DFT results

barium chromate (BaCrO$_4$) [Pnma], geometry: r2SCAN by CAM-B3LYP -> calculated electronic band gap 7.58 eV; vs lab value: band gap 2.63 eV
BaMn2Sb2 [I4/mmm] by HSE06 -> calculated electronic band gap 0.83 eV; vs lab value: band gap 0.41 eV (tetragonal ThCr2Si2-type, four-probe electrical resistivity)
klockmannite CuSe [P63/mmc] by PBE0 -> calculated electronic band gap 0.00 eV
Ba$_2$HgS$_5$ [Pnma] by r2SCAN -> calculated electronic band gap 1.95 eV
Sr$_2$Si$_5$N$_8$ [Pmn2$_1$], geometry: r2SCAN by evGW0 -> calculated electronic band gap 5.24 eV; vs lab value: optical gap 4.4 eV (approximate, reflection spectrum)
barite (barium sulfate) by PBE0 -> calculated electronic band gap 8.83 eV
half-Heusler ZrCoSb [F-43m] by vdW-DF2 -> calculated electronic band gap 1.03 eV
LiZnN [F-43m] by rVV10 -> calculated electronic band gap 0.42 eV; vs lab value: band gap 1.98 eV (photoacoustic spectroscopy)
bismuth telluride iodide (BiTeI) [P3m1] by optB86b-vdW -> calculated electronic band gap 1.14 eV; vs lab value: optical gap 0.46 eV (light polarised E parallel to c, possibly direct transition)
CsGeB$_3$O$_7$ [Pna2$_1$], geometry: r2SCAN by G0W0@PBE -> calculated electronic band gap 8.00 eV; vs lab value: band gap 5.76 eV
Li$_2$MoO$_3$(TeO$_3$) [P2$_1$/c] by PBE0 -> calculated electronic band gap 5.06 eV
LiCu3TiS4 [P-43m] by HSE06+D3 -> calculated electronic band gap 2.58 eV; vs lab value: band gap 2.23 eV (powder, diffuse reflectance)
perovskite lanthanum scandate, geometry: r2SCAN by DD-RSH-CAM with spin-orbit coupling -> calculated electronic band gap 7.19 eV; vs lab value: band gap 6.0 eV (onset of optical conductivity)
3R-ZrCl2 [R3m] by vdW-DF2 -> calculated electronic band gap 0.84 eV
wurtz-stannite copper zinc silicon sulfide by B3LYP -> calculated electronic band gap 2.76 eV; vs lab value: optical gap 3.25 eV (orthorhombic wurtz-stannite, optical band edge)
Tl$_2$TeI$_6$ [P2$_1$/c] by vdW-DF2 -> calculated electronic band gap 1.31 eV; vs lab value: optical gap 1.47 eV (optical)
α-BaZn$_2$As$_2$, geometry: r2SCAN by HSE06 -> calculated electronic band gap 0.79 eV; vs lab value: BaZn2As2 (tetragonal ThCr2Si2-type (beta), I4/mmm): band gap 0.23 eV (ceramic, four-probe dc conductivity)
beta-HfB$_2$O$_5$ by LDA -> calculated electronic band gap 4.41 eV
spinel silicon nitride by rev-vdW-DF2 -> calculated electronic band gap 3.36 eV; vs lab value: band gap 5.05 eV
demicheleite-(I) (bismuth sulfide iodide) by r²SCANh -> calculated electronic band gap 2.69 eV; vs lab value: band gap 1.5 eV (powder, room-temperature diffuse reflectance)
ZrW2O8 [P213] by HSEsol -> calculated electronic band gap 5.23 eV; vs lab value: band gap 4.0 eV
Rb$_2$Zn$_3$(SeO$_3$)$_4$ [P2$_1$/c] by PBE0 -> calculated electronic band gap 6.43 eV
rock-salt SrSe [Fm-3m] by OFR2 -> calculated electronic band gap 2.35 eV; vs lab value: band gap 3.81 eV (NaCl type, single crystal, 2 K, indirect, X conduction band to Γ valence band)
alpha-indium(I) chloride by r²SCAN0 -> calculated electronic band gap 3.72 eV